Calculated properties

According to hybrid DFT (HSE06), SrHfO3 (R-3) has a calculated largest energy gap near the Fermi level of 6.277 eV and a calculated E_gap (HOMO-LUMO) of 6.277 eV. Experimentally, SrHfO3 (cubic perovskite, Pm-3m) has a band gap of 6.1 eV.

At the hybrid DFT (HSE06) level, Ga(Tl) in TlIn5S6 (No. 11) (1 out of 4) shows a calculated largest energy gap near the Fermi level of 1.753 eV and a calculated E_gap (HOMO-LUMO) of 1.753 eV.

At the HSE12 level, Co substituting for Zn in Zn3N2 (Ia-3) (1 in 24) shows a calculated largest energy gap near the Fermi level of 1.261 eV, a calculated E_gap (HOMO-LUMO) of 1.261 eV, a total spin moment per cell of 3 μB and a maximum site-projected spin moment of 2.544 μB. When Zn3N2 (Ia-3) is measured, the optical gap is 1.52 eV (film, direct transition assumed, optical absorption).

According to HISS, Br substituting for O (site 1 of 3) in Ag2BiO3 (Pnn2) (1 in 12) (remark: doubtful) has a calculated largest energy gap near the Fermi level of 1.152 eV. In experiments on Ag2BiO3 (Pnn2), the optical gap is 1.25 eV (roughly, at an unstated temperature, by spectroscopic ellipsometry, on a polycrystal).

According to r²SCAN0, copper(I) dicyanamide (No. 63) has a calculated largest energy gap near the Fermi level of 4.365 eV and a calculated E_gap (HOMO-LUMO) of 4.365 eV.

According to PBE0-1/3, Br(Cl) (site 2 of 3) in RbCl3 (No. 2) (1 out of 18) has a calculated largest energy gap near the Fermi level of 5.363 eV and a calculated E_gap (HOMO-LUMO) of 5.363 eV.

According to DFT-LDA, a neutral Ge interstitial in RbGeVCl6 (P312) (27-atom cell) (remark: doubtful) has a calculated largest energy gap near the Fermi level of 1.576 eV.

According to MVS, Se(O) (5-fold site) in Cs3ReO4 (No. 44) (1 out of 16) has a calculated largest energy gap near the Fermi level of 1.869 eV and a calculated E_gap (HOMO-LUMO) of 1.869 eV.

At the hybrid DFT (HSE06) level, a neutral P vacancy (next to 1 As and 3 Ga) in Ga3P2As (C2/m) (36-atom cell) shows a calculated largest energy gap near the Fermi level of 0.759 eV and a calculated E_gap (HOMO-LUMO) of 0.000 eV.

At the hybrid DFT (HSE06) level, CaHfN2 (No. 166) shows a calculated largest energy gap near the Fermi level of 1.455 eV and a calculated E_gap (HOMO-LUMO) of 1.455 eV.

According to HLE16, a neutral As-on-Sb antisite (site 4 of 4) in GaAl5As2Sb4 (P3m1) (48-atom cell) has a calculated largest energy gap near the Fermi level of 0.659 eV and a calculated E_gap (HOMO-LUMO) of 0.659 eV.

At the HSE06+D3(BJ) level, In(Ga) (site 4 of 5) in Ga5Al3Te3Se5 (No. 156) (1 out of 15) shows a calculated largest energy gap near the Fermi level of 1.074 eV and a calculated E_gap (HOMO-LUMO) of 1.074 eV.